Within OFR2, WMnFeZn (F$\bar{4}$3m) (on the lattice of WMnFeAl) is found to have a density of states within about 0.2 eV of the Fermi energy of 0.849 states/eV per atom, a Fermi-surface average of v$_{F}$ of 1.802 10⁵ m/s, a spin polarization near E$_{F}$ of -81.18 % and a maximum spin magnetic moment on a single atom of 0.790 μ_B. Ni2S2ClI (Pmm2) was studied in SCAN+rVV10, where its density of states within about 0.2 eV of the Fermi energy equals 0.643 states/eV per atom. Ta2TiMoSi4 (Pmm2) (-0.5% uniaxial strain along [010]) was studied in DFT-LDA, where its density of states within about 0.2 eV of the Fermi energy equals 0.419 states/eV per atom, its strain energy E$_{s}$ equals 0.169 meV per atom and its σ$_{uniaxial}$ (tensile > 0) equals -1.102 GPa. Within DFT-LDA, Nb2CoZn (P4/mmm) is found to have a density of states within about 0.2 eV of the Fermi energy of 0.836 states/eV per atom and a Fermi-surface average of v$_{F}$ of 2.996 10⁵ m/s. Within SCAN, Mo$_{4}$Ru$_{5}$Al (P4/mmm) is found to have a density of states within about 0.2 eV of the Fermi energy of 0.904 states/eV per atom. Within r2SCAN+rVV10, ordered Mn$_{3}$Si$_{0.5}$Ge$_{0.5}$C (I$\bar{4}$2m) (+2% biaxial strain in the (001) plane) is found to have a density of states within about 0.2 eV of the Fermi energy of 0.440 states/eV per atom, a spin polarization near E$_{F}$ of -13.36 %, a maximum spin magnetic moment on a single atom of 3.138 μ_B, a strain energy E$_{s}$ of 11.85 meV per atom and an average of the two in-plane principal stresses (tension taken as positive) of 7.717 GPa. MnGa$_{4}$ (Im$\bar{3}$m) (+4.5% shear strain between [110] and [001]) was studied in r2SCAN meta-GGA (remark: not the ground state), where its density of states within about 0.2 eV of the Fermi energy equals 0.285 states/eV per atom, its spin polarization near E$_{F}$ equals 68.33 %, its maximum spin magnetic moment on a single atom equals 1.137 μ_B, its strain energy E$_{s}$ equals 7.768 meV per atom and its shear stress component equals 3.275 GPa. Measurements on unstrained MnGa4 (cubic PtHg4 type, Im-3m) find an ordered moment of 0.8 μB (for Mn, 1.5 K, neutron powder diffraction). Mo4IrRhCo2 (P4/mmm) was studied in r2SCAN meta-GGA, where its density of states within about 0.2 eV of the Fermi energy equals 0.533 states/eV per atom, its Hill-averaged shear modulus G$_{H}$ equals 146.4 GPa, its Hill Young's modulus E$_{H}$ equals 376.1 GPa, its C$_{11}$ equals 398.6 GPa, its C$_{12}$ equals 265.7 GPa and its C$_{13}$ equals 202.8 GPa. Pt2Ni3Al5 (C2/m) (+1.5% biaxial strain in the (001) plane) was studied in DFT (PBEsol), where its density of states within about 0.2 eV of the Fermi energy equals 0.389 states/eV per atom, its strain energy E$_{s}$ equals 5.533 meV per atom and its average of the two in-plane principal stresses (tension taken as positive) equals 4.586 GPa. FeIr$_{4}$In$_{3}$ (P4/mmm) (+2.4% biaxial strain in the (001) plane) was studied in DFT-LDA, where its density of states within about 0.2 eV of the Fermi energy equals 0.548 states/eV per atom, its spin polarization near E$_{F}$ equals -36.83 %, its maximum spin magnetic moment on a single atom equals 3.152 μ_B, its orbital magnetic moment of the most magnetic element equals 0.090 μ_B, its strain energy E$_{s}$ equals 9.380 meV per atom and its average of the two in-plane principal stresses (tension taken as positive) equals 3.193 GPa. Within MS-B86bl, Sc3PtCu2Al3 (P-62m) is found to have a density of states within about 0.2 eV of the Fermi energy of 0.562 states/eV per atom. Within optB88-vdW, MoW$_{6}$ (C2/m) (at 6 GPa) is found to have a density of states within about 0.2 eV of the Fermi energy of 0.506 states/eV per atom.